DFT results

| crystal | space group | case | method | remark | result | lab value |
|---|---|---|---|---|---|---|
| monoclinic Ti3Ta2NbC6 | C2/m, #12 | - | PET-OMat-S (machine-learned potential) | - | bulk modulus 272 GPa | - |
| (10-10) wurtzite aluminium nitride surface | - | 5.4 Å film | PBEsol | - | surface energy 2.16 J/m² | - |
| (10-11) trigonal SrAl2Si2 surface | P-3m1, #164 | 9.8 Å film | PBEsol | doubtful | density of states within about 0.2 eV of the Fermi level 0.099 states/eV per atom | - |
| orthorhombic Mg3ZnS4 | Cmmm, #65 | - | SevenNet-0 (machine-learned potential) | - | energy of formation -1.18 eV per atom | - |
| tetragonal HfZrO4 (hafnium zirconate) | I41/a, #88 | (110) surface, 7.1 Å film | PBEsol | - | computed band gap 3.48 eV | - |
| KBBF (KBe2BO3F2) | R32 | neutral B vacancy, 36-atom cell, from the pure elements | SevenNet-0 (machine-learned potential) | - | defect formation energy 10.87 eV | - |
| Mo2AlC MAX phase | - | neutral nitrogen interstitial, 32-atom cell, from the pure elements | PBE | - | defect formation energy -0.78 eV | - |
| cubic Sn3Si5 | P-43m, #215 | - | GFN1-xTB (tight binding) | - | volume 25.6 Å³ per atom | - |
| hexagonal In2ScAlO6 | P-6m2, #187 | neutral vacant oxygen site (next to 3 Al), 40-atom cell, from the pure elements | MACE-MPA-0+D3(BJ) (machine-learned potential) | - | defect formation energy 5.98 eV | - |
| (100) tetragonal KNa2AsO4 surface | I-42m, #121 | 8.6 Å film | r2SCAN+D3(BJ)-ATM | - | electron affinity 2.68 eV | - |
| tetragonal TiZrN2 | P4/mmm, #123 | neutral vacant nitrogen site (next to 4 Ti and 2 Zr), 32-atom cell | PBEsol | - | mean outward shift of the defect site's first shell of neighbours 0.120 Å; largest shift of a host atom 0.157 Å | - |
| chalcopyrite ZnSiP2 | I-42d | (110) surface, 3.8 Å film | PBEsol | - | electron affinity 4.38 eV | - |
| ZnGeBr6 | R3 | sheet, 1 layer | PBE+D3(BJ) | - | cleavage energy 0.20 J/m² | - |
| B2O3 | R-3c | sheet, 3 layers | r2SCAN+rVV10 | - | mean distance to the nearest neighbour 1.367 Å; height between the outermost atoms 5.951 Å; mean spacing of the layers 2.965 Å | - |
| CoNiAl2 | P21 | (100) surface, 4.6 Å film | optB88-vdW | doubtful | density of states within about 0.2 eV of the Fermi level 0.733 states/eV per atom | - |
| rhombohedral InSnPBr | R3m, #160 | neutral vacant phosphorus site, 28-atom cell, from the pure elements | SevenNet-l3i5 (machine-learned potential) | - | defect formation energy 0.43 eV | - |
| CaF2-type nickel disilicide | - | - | PET-OMat-S (machine-learned potential) | - | volume 13.3 Å³ per atom | volume = 13.17 Å³/atom (diffraction) |
| CoPt | - | thin (11-20)-oriented layer, about 8 Å thick ({110} on the underlying cubic axes) | vdW-DF-cx | - | work function 5.05 eV | - |
| (110) zinc-blende ZnSe surface | - | 11.9 Å film | HSE06@PBE | - | computed band gap 2.74 eV | ZnSe (F-43m): band gap = 2.7 eV (p-type) |
| (0001) 4H-germanium surface | P63/mmc, #194 | 13.1 Å film, hydrogen-capped | r2SCAN+D3(BJ) | doubtful: it includes the strain energy of another functional's geometry | surface energy relative to the bulk and H2 molecules 0.388 J/m² | - |
| Cs3SF | Pm-3m | - | PBEsol | - | volume 34.4 Å³ per atom | - |
| In4GaPAs4 | R3m | (11-20) surface, 6.3 Å film | PBEsol | - | surface energy 0.60 J/m² | - |
| monoclinic diarsenic triselenide | - | ultrathin sheet, 3 layers | RPBE+D3 | - | electron affinity 3.69 eV | - |
| orthorhombic Si3C2Sn | Cmc21, #36 | - | MACE-MPA-0 (machine-learned potential) | - | volume 14.6 Å³ per atom | - |